First-principles data

Within DFT (r2SCAN), β-NaFeO2-type ZnGeN2 (uniaxial ε_[100] = +2%, ε_⊥ = 0) is found to have a ⟨d_NN⟩ of 1.909 Å, a shortest center-to-vertex distance in the Zn coordination polyhedron of 2.038 Å and a maximum distance from Zn to its first-shell neighbors of 2.064 Å.

Within hybrid DFT (HSE06), AlCuCo2 in I4/mmm (remark: doubtful: the cell isn't fully relaxed) is found to have a theoretical E_gap of 0.00 eV.

Within DFT (r2SCAN), CrW3Si2C6 in P3m1 is found to have a calculated density of 8.591 g/cm^3, a ⟨d_NN⟩ of 1.956 Å, a lattice parameter a of 3.123 Å, a lattice parameter c of 16.74 Å and an average distance from the Cr site to its 4 nearest neighbors of 1.962 Å.

Fr2AgGaF6 in Fm-3m was studied in DFT (PBEsol), where its mean atomic volume equals 17.4 Å³ per atom.

Within DFT-LDA, Mg4SeTe3 in I-42m is found to have a mean atomic volume of 30.3 Å³ per atom.

AgMgTi4Zr6 in I4/mmm was studied in PET-MAD-S 1.6 (machine-learned potential) (remark: doubtful: it relaxed to a cell whose proportions differ from the given one's by over 8%), where its softest optical mode frequency at q = 0 (negative if unstable) equals 71.55 cm-1.

Within DFT (PBEsol), CdPbSSe in C2/m (remark: doubtful) is found to have an effective mass of electrons of 0.22 m_0.

In4NP3 in Amm2 was studied in DFT (PBEsol), where its mean atomic volume equals 22.7 Å³ per atom.

MnCs2F5 in P4/mmm was studied in PBEsol+SOC, where its maximum site-projected spin moment equals 3.579 μB and its maximum absolute site-resolved orbital moment m_orb equals 0.033 μB.

Within rMS-RPBEl, PbSiO3 in Pm-3m (-1.5% biaxial strain in the (001) plane) is found to have a mean atomic volume of 10.3 Å³ per atom. Measurements on unstrained PbSiO3 (P2/c) find a volume of 14.79 Å³/atom (diffraction).

Within DFT-LDA, Hf3Se4Te2 in C2/m (remark: doubtful: it includes the strain energy of another functional's geometry) is found to have an E_form of -1.13 eV per atom.

Within HSEsol, Al2BP2As in P3m1 ((10-10) plane strained biaxially by -1.5%) is found to have a theoretical E_gap of 1.54 eV.

ordered Al0.5Ga0.5Se in Cm (in the AlGaTe2 lattice) was studied in rVV10, where its theoretical E_gap equals 0.65 eV.

Cs2AsF5 in I4mm was studied in SCAN+rVV10 (remark: doubtful), where its harmonic mean of the directional hole effective masses equals 6.915 m_0.

Ga2Co in P4/mmm ((110) plane strained biaxially by +2%) was studied in MACE-MPA-0 (machine-learned potential), where its ΔE vs. the undeformed cell equals 7.375 meV atom⁻¹ and its mean in-plane stress σ_∥ (positive = tensile) equals 3.847 GPa.

W3Ta2CN4 in P3m1 was studied in r²SCAN+D3(BJ), where its mean atomic volume equals 10.4 Å³ per atom.

Within optB88-vdW, Sn2ZrS4Te2 in P3m1 is found to have an E_form of -0.69 eV per atom.

In2BaO4 in P21/m was studied in DFT (PBEsol), where its B_0 equals 107 GPa.

Within DFT (PBEsol), AgNi3Fe2 in P4/mmm is found to have a density of states within about 0.2 eV of the Fermi energy of 0.781 states/eV per atom, a spin polarization near the Fermi level of -53.89 %, a Hill shear modulus of 76.35 GPa, a modulus of elasticity (Hill average) of 202.2 GPa, a second-order elastic constant C11 of 331.8 GPa and a second-order elastic constant C12 of 88.93 GPa.

Within hybrid DFT (HSE06), TiRaO3 in Pm-3m is found to have a theoretical E_gap of 3.03 eV.

Within DFT (PBEsol), RuB in I41md is found to have a basal-plane resistivity scaling figure of merit (ρ_0λ) of 9.447 10⁻¹⁶ Ω m² and a ρ_0 × λ (∥ c) of 9.884 10⁻¹⁶ Ω m².

Ni2GeO6 in C2/m was studied in GW (G₀W₀@HSE06), where its theoretical E_gap equals 3.31 eV.

Within DFT (r2SCAN), Ta3AgAu2 in C2/m is found to have a mean atomic volume of 17.3 Å³ per atom.

ordered Mg0.4Hg0.2Zn0.4Te in R3m (under +4.5% shear between [0001] and [11-20]) was studied in r²SCAN+D4, where its ΔE vs. the undeformed cell equals 2.706 meV atom⁻¹ and its shear stress equals 0.610 GPa.